Computed values

Task: estimate the vdW-DF-C09 result for rhombohedral MgCdCu2O4 (R3m) (remark: doubtful: it includes the strain energy of another functional's geometry).
Answer: energy of formation -1.29 eV per atom

Task: estimate the DFT (PBEsol) result for Pd2SbHg (Fm-3m) (remark: doubtful: it includes the strain energy of another functional's geometry).
Answer: energy of formation -0.25 eV per atom

Q: What does MACE-MPA-0 (machine-learned potential) give for tetragonal Li2SrNb2S7 (I4/mmm)?
A: The energy of formation is -1.08 eV per atom.

Q: What does MACE-MPA-0 (machine-learned potential) give for trigonal Zr2SSe3 (P-3m1) (12% unlike-species pairs, P-3m1 ordering) (remark: doubtful: it includes the strain energy of another functional's geometry)?
A: The energy of formation is -1.35 eV per atom.

Q: What does MACE-MPA-0 (machine-learned potential) give for CaCu5-type LaCo5?
A: The energy of formation is -0.01 eV per atom.

Task: estimate the DFT (PBE) result for tetragonal Ba2AsTaO6 (P4/mmm) (remark: doubtful: it includes the strain energy of another functional's geometry).
Answer: energy of formation -2.49 eV per atom

Task: estimate the PW91 result for tetragonal Ba2LaAu3O6 (P4/mmm) (remark: doubtful: it includes the strain energy of another functional's geometry).
Answer: energy of formation -1.52 eV per atom

Experiment gives KS (P-62m) a formation enthalpy of -432 kJ/mol for K2S2, or -1.12 eV/atom (powder, 298.15 K, National Bureau of Standards selected value from evaluated thermochemical measurements).
Task: estimate the PET-OMat-S (machine-learned potential) result for hexagonal KS (P-62m).
Answer: energy of formation -0.95 eV per atom

Task: estimate the PBE+D3(BJ) result for trigonal RbAgCl2 (P-3m1).
Answer: energy of formation -1.25 eV per atom

Q: What does PET-OMAD-S (machine-learned potential) give for rhombohedral Al3Nb3N8 (R-3m)?
A: The energy of formation is -1.07 eV per atom.

Task: estimate the PET-OMAD-S (machine-learned potential) result for tetragonal RbCd2AsS (I-4m2).
Answer: energy of formation -0.44 eV per atom

Task: estimate the rev-vdW-DF2 result for Sn3GeS4 (Cm).
Answer: energy of formation -0.51 eV per atom

Q: What does DFT (PBEsol) give for hexagonal SbPbS2 (P6_3/mmc)?
A: The energy of formation is -0.10 eV per atom.

Task: estimate the rSCAN result for trigonal Pb2Zn2SeSTe2 (P3m1) (remark: doubtful: the cell isn't fully relaxed).
Answer: energy of formation -0.50 eV per atom

Task: estimate the SevenNet-l3i5 (machine-learned potential) result for rhombohedral Mn2Ni4AuSi (R-3m).
Answer: energy of formation -0.24 eV per atom

Q: What does vdW-DF-cx give for tetragonal Fe9Ga2Ge (I4/mmm) (remark: doubtful: it includes the strain energy of another functional's geometry)?
A: The energy of formation is -0.12 eV per atom.

Task: estimate the DFT (r2SCAN) result for Cd2Si2As3I3 (Cm) (remark: doubtful: it includes the strain energy of another functional's geometry).
Answer: energy of formation -0.15 eV per atom

Q: What does WC give for trigonal NbSiC2 (P3m1) (38% unlike-species pairs, P3m1 ordering) (remark: doubtful: it includes the strain energy of another functional's geometry)?
A: The energy of formation is 0.09 eV per atom.

Task: estimate the DFT (LDA) result for Ga3AsSb2 (P3m1).
Answer: energy of formation -0.18 eV per atom

Experiment gives SiO2 (P42/mnm) a formation enthalpy of -874.4 kJ/mol (stishovite, 298 K).
Q: What does WC give for stishovite (SiO2) (P4_2/mnm) (remark: doubtful: it includes the strain energy of another functional's geometry)?
A: The energy of formation is -2.77 eV per atom.

Q: What does DFT (PBEsol) give for monoclinic Ni3Sn2Bi2 (Cm)?
A: The energy of formation is -0.14 eV per atom.

Q: What does MACE-MPA-0 (machine-learned potential) give for monoclinic HfZr4VN6 (Pm)?
A: The energy of formation is -1.61 eV per atom.

Q: What does revPBE give for Sc3GaN4 (Pm) (remark: doubtful: it includes the strain energy of another functional's geometry)?
A: The energy of formation is -1.25 eV per atom.

Q: What does SevenNet-l3i5 (machine-learned potential) give for rhombohedral Zn6SSe5 (R3)?
A: The energy of formation is -0.72 eV per atom.